{"compound": "NbTiN", "space_group": "P4/nmm", "method": "hybrid DFT (HSE06)", "volume [Å³/atom]": 12.6}
{"compound": "FeSi (iron monosilicide)", "space_group": "P2₁/c", "system": "[100] axis strained uniaxially by -0.8%", "method": "CHGNet 0.3.0 (machine-learned potential)", "volume [Å³/atom]": 10.9}
{"compound": "SnPb₄Se₂Te₃", "space_group": "R-3m", "system": "ε_biax = +2.25% in the (0001) plane", "method": "GFN1-xTB (tight binding)", "volume [Å³/atom]": 27.8}
{"compound": "Pb₂Ba", "space_group": "Pnma", "method": "DFT (PBEsol)", "volume [Å³/atom]": 35.6}
{"compound": "TaRu4", "space_group": "I4/m", "method": "DFT (PBEsol)", "volume [Å³/atom]": 14.2}
{"compound": "SnPbAl₂Rb₂", "space_group": "P4mm", "method": "vdW-DF-C09", "volume [Å³/atom]": 32.0}
{"compound": "B2 AuTi", "space_group": "Pm-3m", "system": "P = 2.5 GPa", "method": "DFT (r2SCAN)", "volume [Å³/atom]": 17.0, "observed": "AuTi (Pm-3m) at ambient pressure: volume 17.23 Å³/atom (diffraction)"}
{"compound": "Ag₂SiTe₃", "space_group": "Cc", "method": "DFT (PBEsol)", "volume [Å³/atom]": 29.3}